Computed values

We ran AM05 on RuIrGeSi (space group #99) and found that its formation energy is -0.40 eV/atom.
When CuAu-ordered AlGaAs2 (space group #115) is calculated with DFT (PBE), the volume is 23.8 Å³/atom.
We ran DFT (PBEsol) on TaNbSi (space group #156) and found that its elastic Debye temperature is 260.2 K.
When CsCl-type ScAg is calculated with DFT (PBEsol), the volume is 19.3 Å³/atom. In the lab, it shows a volume of 19.86 Å³/atom (diffraction).
We ran DFT (PBEsol) on BAl2P2As (space group #156) and found that its bulk modulus is 94 GPa.
We ran rSCAN on 3R-CuAlO2 (-1% biaxial strain in the (0001) plane) and found that its computed smallest direct gap is 2.883 eV.
We ran PET-OMAD-S (machine-learned potential) on ZnCd3Te4 (space group P-43m) and found that its bulk modulus is 42 GPa.
When Zn2STe (space group #115) is calculated with DFT (PBEsol), the mean electron effective mass is 0.12 m_e.